Simulation summary

Zn3Si5 in No. 166; DFT (r2SCAN); theoretical density: 4.382 g/cm3; average nearest-neighbor distance ⟨d_NN⟩: 2.559 Å; a-axis length: 6.511 Å; lattice parameter c: 10.42 Å; mean Si-site bond distance (CN = 6): 2.559 Å
Al3GaBAs5 in No. 160, -0.75% biaxial strain in the (0001) plane; PET-OMat-S (machine-learned potential) (remark: without LO-TO splitting); ω_max(Γ): 622 cm⁻¹
CuRuW2 in No. 65, on the lattice of W2RuPt; SOGGA11; mean density of states in a window of roughly ±0.2 eV centred on E_F: 0.647 states/eV per atom
BTeF in No. 156; PET-MAD-S 1.6+D3(BJ) (machine-learned potential); mean atomic volume: 20 Å³/atom
Ti6O in No. 162; hybrid DFT (HSE06); mean density of states in a window of roughly ±0.2 eV centred on E_F: 0.451 states/eV per atom
AuPd in No. 12; EAM (force field) (remark: without LO-TO splitting); ω_max(Γ): 169 cm⁻¹
CaIrO3-type magnesium metagermanate, -0.5% biaxial strain in the (100) plane; TPSS; mean atomic volume: 9 Å³/atom; vs measured: unstrained MgGeO3 (C2/c): volume 10.88 Å³/atom (293 K, diffraction)
rock-salt SnSe in Fm-3m; DFT (r2SCAN); a-axis length: 6.023 Å; theoretical density: 6.009 g/cm3; average nearest-neighbor distance ⟨d_NN⟩: 3.012 Å; mean bond length at the Sn site for 6-fold coordination: 3.012 Å; vs measured: a = 6.02 Å (halite, 298 K); SnSe (orthorhombic distorted rock salt, Pnma): density 6.18 g/cm³ (300 K)
PbMgS2 in No. 186; rVV10; hole effective mass m_h* harmonically averaged over directions: 0.940 m_0; Voigt–Reuss–Hill shear modulus: 12.87 GPa; polycrystalline Young's modulus (Hill): 35.06 GPa; C11: 63.29 GPa; C12: 36.27 GPa
PbSi5C6 in P-4m2; DFT (r2SCAN) (remark: doubtful: two programs disagree under PBEsol); CBM effective mass: 0.33 m_0
Hg3S2Te in No. 186; PET-OMAD-S (machine-learned potential) (remark: without LO-TO splitting); ω_max(Γ): 273 cm⁻¹
indium antimonide-IV in No. 63; PET-OMat-S (machine-learned potential); lowest zone-center optical phonon frequency (negative if imaginary): 12.19 cm⁻¹
AgGeSeS2 in No. 12, +1.5% biaxial strain in the (001) plane; r2SCAN+D3(BJ); calculated band gap E_g: 0.0 eV
PtCaAs2O8 in No. 12, +1% biaxial strain in the (001) plane; DFT (PBEsol); mean atomic volume: 13 Å³/atom
VRu2Si in Fm-3m, at 10 GPa; WC (remark: not the ground state); net magnetization: 0.2 μB/atom
InZn3Rh4V4 in No. 107; DFT (PBEsol); mean density of states in a window of roughly ±0.4 eV centred on E_F: 0.830 states/eV per atom; highest Γ-point phonon frequency of the simulation cell: 318.4 cm⁻¹
O3-MoLiO2; DFT (r2SCAN); a-axis length: 2.768 Å; lattice parameter c: 16.07 Å; theoretical density: 6.301 g/cm3; average nearest-neighbor distance ⟨d_NN⟩: 2.069 Å; minimum distance from Li to its nearest neighbors: 2.052 Å; maximum first-shell bond length around lithium: 2.052 Å; vs measured: a = 2.866, c = 15.474 Å (neutron powder diffraction)
Ag2CuAl3 in Cmmm, on the lattice of Ru2CuAl3; hybrid DFT (HSE06); lowest zone-center optical phonon frequency (negative if imaginary): 44.99 cm⁻¹
Zn2AgPt in No. 225; hybrid DFT (HSE06); C44: 74.51 GPa; Poisson's ratio from the Hill-averaged bulk and shear moduli: 0.391
NbS2 in R-3m, -0.5% biaxial strain in the (0001) plane; HSE06+D3(BJ) (remark: without LO-TO splitting); ω_max(Γ): 437 cm⁻¹; vs measured: unstrained NbS2 (3-layer polytype, R3m): highest zone-centre phonon 450 cm⁻¹ (Raman spectroscopy)
Ca3As2P in No. 189, +0.75% uniaxial strain along [0001]; DFT (PBEsol); mean density of states in a window of roughly ±0.4 eV centred on E_F: 0.113 states/eV per atom; elastic strain energy: 0.388 meV/atom; uniaxial stress (+ tensile, − compressive): 0.608 GPa
NiCuBa2Ge6 in No. 38, on the lattice of Ba2CuAgGe6; DFT (r2SCAN); mean density of states in a window of roughly ±0.2 eV centred on E_F: 0.344 states/eV per atom
Cu2ZnBr4 in P-42m; AM05; E_f: -0.5 eV/atom
NbB4 in No. 71, on the lattice of CrB4; MS-PBEl; mean density of states in a window of roughly ±0.2 eV centred on E_F: 0.240 states/eV per atom
CrSc2N3 in No. 139; MN15-L (remark: not the ground state); net magnetization: 0.5 μB/atom
Tl3BiTe4 in I4/mmm; DFT (LDA); mean atomic volume: 31 Å³/atom
Cd3ZnS2Te2 in P3m1, at 1.5 GPa; optB88-vdW+U (remark: doubtful: the gap is so narrow that the bands may be crossed or inverted); calculated smallest direct gap: 0.033 eV
MgBa5 in No. 123; DFT (LDA) (remark: doubtful: it includes the strain energy of another functional's geometry); E_f: 0.0 eV/atom
Sn2CuSb in No. 166; PET-OMat-S (machine-learned potential) (remark: without LO-TO splitting); ω_max(Γ): 137 cm⁻¹
cadmium cyanamide in No. 166, +1.5% shear strain between [0001] and [11-20]; N12; calculated band gap E_g: 2.5 eV
SnBeP2 in No. 122; hybrid DFT (HSE06); calculated smallest direct gap: 1.782 eV
Pt2MnHf in No. 139; hybrid DFT (HSE06); net magnetization: 1.1 μB/atom